* CuFeCl$_3$I (#1): r²SCAN (remark: not the ground state; doubtful: it includes the strain energy of another functional's geometry) formation energy per atom -0.84 eV per atom
* TaCoCu$_4$ (#216): r²SCAN formation energy per atom 0.12 eV per atom
* Lu$_2$Bi$_4$O$_9$ (#12): vdW-DF-C09 (remark: doubtful: it includes the strain energy of another functional's geometry) formation energy per atom -2.17 eV per atom
* Ca$_2$PbBiO$_6$ (#146), -1.5% biaxial strain in the (10-10) plane: MVS DOS near E$_F$ (about ±0.2 eV) 0.189 states/eV per atom
* Ca$_4$Hf$_3$TiO$_{11}$ (#6): PBEsol DOS near E$_F$ (about ±0.4 eV) 0.229 states/eV per atom
* Ba$_3$Sr$_2$CaPd$_3$Ag$_3$ (#5), -2% biaxial strain in the (100) plane: r²SCAN mean atomic volume 29.8 A^3/atom
* Pd$_6$AgAl$_2$ (#69): HSE06 DOS near E$_F$ (about ±0.2 eV) 0.261 states/eV per atom
* YIrIn (#12), on the lattice of YCoIn: r²SCAN DOS near E$_F$ (about ±0.2 eV) 0.582 states/eV per atom, Hill shear modulus 32.95 GPa, isotropic Young's modulus in the Voigt–Reuss–Hill (VRH) scheme 91.31 GPa, polycrystalline Poisson's ratio ν (Hill average) 0.386, longitudinal acoustic velocity (polycrystalline average) 4.071 km s⁻¹, transverse acoustic velocity v$_T$ in polycrystalline form 1.757 km s⁻¹
* HfSiGe$_2$ (#38): PET-OMat-S (machine-learned potential) formation energy per atom 0.25 eV per atom
* In$_3$AlAs$_2$Sb$_2$ (#115), on the lattice of In3AlP2Sb2: HSE06 mean nearest-neighbor separation 2.613 Å, mean bond length between the As site and its 4 nearest neighbours 2.551 Å
* In$_4$BSb$_5$ (#166): HSE06 DOS near E$_F$ (about ±0.2 eV) 0.471 states/eV per atom
* SrAu2GaAl (I-4m2): OFR2 formation energy per atom -0.63 eV per atom
* RbLiGeF6 (P312), +2% biaxial strain in the (11-20) plane: HSE06 calculated band gap 8.56 eV
* Zn$_2$Gd (#227), +2% uniaxial strain along [110]: PBEsol DOS near E$_F$ (about ±0.2 eV) 0.646 states/eV per atom, highest spin magnetic moment among all atomic sites 6.821 μ_B, E$_{strain}$ 2.437 meV atom⁻¹, stress along the uniaxial loading direction (positive for tension) 2.092 GPa
* HfNi$_4$Cd (#216): r2SCAN+rVV10 formation energy per atom -0.35 eV per atom
* palladium sulfide (PdS) (#194): MACE-MPA-0 (machine-learned potential) mean atomic volume 16.7 A^3/atom; vs experimental value: PdS (P42/m): volume 17.08 Å³/atom (diffraction)
* RuRhNiCu (#35): r²SCAN mean atomic volume 12.7 A^3/atom
* Sc$_2$Ag (#139): AM05 (remark: doubtful: it includes the strain energy of another functional's geometry) formation energy per atom -0.13 eV per atom
* C$_6$H$_2$B$_2$Cl$_2$Se$_4$ (#2): PBEsol+D3(BJ) (remark: doubtful) hole effective mass (harmonic mean over directions) 3.157 mₑ
* HfNbSe$_3$Te (#156): r2SCAN+rVV10 bulk elastic modulus 36 GPa
* PAt$_3$ (#148), -0.75% biaxial strain in the (0001) plane: PET-MAD-S 1.6+D3(BJ) (machine-learned potential) (remark: doubtful: it relaxed to a cell whose proportions differ from the given one's by over 8%) mean atomic volume 41.9 A^3/atom
* C4H6O2Se2 (P-1): HSE06+D3(BJ) calculated band gap 2.79 eV
* Na$_2$Ba$_2$UO$_2$S$_4$ (#2), +4.5% biaxial strain in the (001) plane: PBEsol E$_{strain}$ 17.71 meV atom⁻¹, mean in-plane stress σ$_∥$ (positive = tensile) 2.591 GPa
* Fe6GaGe (P4/mmm), -1.5% biaxial strain in the (001) plane: r2SCAN+SOC magnetic moment per atom 1.79 μB per atom